GW (G0W0 from PBE) run on 4H-carborundum in P6₃mc, under biaxial strain of +1.2% in the (0001) plane finished: computed smallest direct gap = 4.324 eV; vs lab value: unstrained SiC (3C, F-43m): smallest direct gap 6.0 eV (298 K)
PET-OMat-S (machine-learned potential) run on Ni₄Cu₃In₇ in P3m1, external pressure of 5 GPa finished: atomic volume = 18 Å³ per atom
GGA-PBE run on HfVO₄ in Pc finished: density of electronic states g(E) within roughly 0.4 eV on either side of the Fermi level = 0.334 states/eV per atom, near-EF spin polarization = 99.36 %, maximum local spin moment = 0.987 Bohr magnetons
optB86b-vdW run on La₇Co₃ in P6₃mc (remark: doubtful: it includes the strain energy of another functional's geometry) finished: formation enthalpy = -0.1 eV/atom
DFT-LDA run on Nb₂Ti₃W₃N₈ in P3m1, +3% biaxial (0001) strain at constant perpendicular cell length finished: density of electronic states g(E) within roughly 0.4 eV on either side of the Fermi level = 0.378 states/eV per atom
GGA-PBE run on gallium(III) arsenide (GaAs), -3% strain applied along the [001] axis finished: ΔE vs. the undeformed cell = 4.893 meV/atom, longitudinal stress in uniaxial tension (+) or compression (−) = -2.103 GPa
SevenNet-0 (machine-learned potential) run on ε-elemental iron (remark: without LO-TO splitting) finished: highest Γ-point phonon frequency = 217 cm⁻¹
GGA-PBEsol run on CrB-type CaSi in Cmcm, at 2 GPa (remark: without LO-TO splitting) finished: highest Γ-point phonon frequency = 398 cm⁻¹; vs lab value: CaSi (Cmcm): highest zone-centre phonon 355.9 cm⁻¹ (film, micro-Raman at room temperature)
DFT-LDA run on PtAuGe₂ in Pnnm finished: density of electronic states g(E) within roughly 0.2 eV on either side of the Fermi level = 0.383 states/eV per atom
PET-OMat-S (machine-learned potential) run on Co₉Pd₅ in P3m1 finished: formation enthalpy = 0.1 eV/atom
MS2 run on GaAlP₂ in P3m1, -1.5% strain applied along the [11-20] axis finished: reciprocal of the direction-averaged inverse hole effective mass = 0.344 m0, ΔE vs. the undeformed cell = 2.105 meV/atom, longitudinal stress in uniaxial tension (+) or compression (−) = -2.176 GPa
GGA-PBEsol run on B2 AlRu in Pm-3m finished: elastic stiffness c44 = 136.9 GPa, VRH Poisson's ratio = 0.279, aggregate compressional wave velocity VP = 6.804 km s⁻¹, vt (polycrystal) = 3.770 km s⁻¹, Debye temperature ΘD from the average sound velocity = 528.7 K; vs lab value: Poisson's ratio 0.28 (polycrystal, experimental column of Table 8)
PBE+D3(BJ) run on LaAl₂Ga₂ in P-3m1 finished: formation enthalpy = -0.3 eV/atom
GGA-PBE run on LiFe₂CuO₆ in R32 (remark: not the ground state) finished: theoretical density = 5.038 g/cm^3, average distance from each atom to its closest neighbor = 1.885 Å, a = 4.998 Å, c-axis lattice parameter = 12.71 Å, mean distance between the iron site and the 6 closest atoms = 1.883 Å
r²SCAN run on PtFeNiAl in F-43m finished: net spin moment = 0.9 Bohr magnetons per atom
DFT-LDA run on KMgSb in P4/nmm, under biaxial strain of -3% in the (110) plane (remark: doubtful) finished: static dielectric constant κ = 12
PBE0 run on scandium orthotantalate (ScTaO₄) in I-4m2 finished: computed electronic band gap = 4.9 eV
PBE+U run on Mg₂CrAs₂O₉ in Iba2 finished: maximum local spin moment = 2.210 Bohr magnetons
r²SCAN run on NiAgIn in P6₃/mmc (remark: doubtful: it includes the strain energy of another functional's geometry) finished: formation enthalpy = 0.2 eV/atom
r²SCAN run on Hf₅NbN₆ in P-3m1, under biaxial strain of -0.5% in the (0001) plane finished: computed electronic band gap = 0.0 eV
DFT-LDA run on In5PAs2Sb2 in R3m finished: formation enthalpy = -0.1 eV/atom
GGA-PBEsol run on ScIn₃Al₂N₆ in Cm, [100]–[010] shear strain: +2.4% finished: average distance from each atom to its closest neighbor = 1.983 Å, shortest center-to-vertex distance in the In coordination polyhedron = 2.100 Å, longest In bond length in the first coordination shell = 2.191 Å
PET-OMAD-S (machine-learned potential) run on HfTiTaN3 in P3m1 (remark: without LO-TO splitting) finished: highest Γ-point phonon frequency = 584 cm⁻¹
PET-OMAD-S (machine-learned potential) run on HfTi₃Si₈ in Amm2 finished: lowest ω_opt(Γ) (< 0 if imaginary) = 154.8 cm⁻¹
GGA-PBE run on L10 PtZn finished: lowest ω_opt(Γ) (< 0 if imaginary) = 149.4 cm⁻¹
DFT-LDA run on Zr2PtNiSi4 in Pm finished: d_avg (Zr site to first-shell neighbours) = 2.908 Å
GGA-PBEsol run on Pb₂STe in R-3m finished: theoretical density = 8.134 g/cm^3, average distance from each atom to its closest neighbor = 3.033 Å, a = 4.362 Å, c-axis lattice parameter = 21.34 Å, mean distance between the lead site and the 6 closest atoms = 3.087 Å
r²SCAN run on TiVSi₄ in P2/c, uniaxial ε_[100] = +2%, ε⊥ = 0 finished: computed electronic band gap = 0.0 eV
WC run on 2H-aluminium phosphide, under biaxial strain of -1.2% in the (11-20) plane (remark: without LO-TO splitting) finished: highest Γ-point phonon frequency = 446 cm⁻¹
MACE-MPA-0 (machine-learned potential) run on WVSb₂ in P-6m2 (remark: doubtful: it relaxed to a cell whose proportions differ from the given one's by over 8%) finished: lowest ω_opt(Γ) (< 0 if imaginary) = 110.6 cm⁻¹
PBE+D3(BJ) run on palladium thiophosphate (Pd₃P₂S₈) in P-3m1, under biaxial strain of -1% in the (0001) plane finished: ε⊥ (normal to the (0001) plane) = 0.752 %
GGA-PBEsol run on greenockite (cadmium(II) sulfide) (remark: doubtful) finished: direction-averaged optical dielectric constant = 6.420, orientationally averaged refractive index in the long-wavelength limit = 2.534; vs lab value: electronic permittivity 5.3 (hexagonal, 298 K), refractive index 2.506 (wurtzite, at 589 nm, 293 K)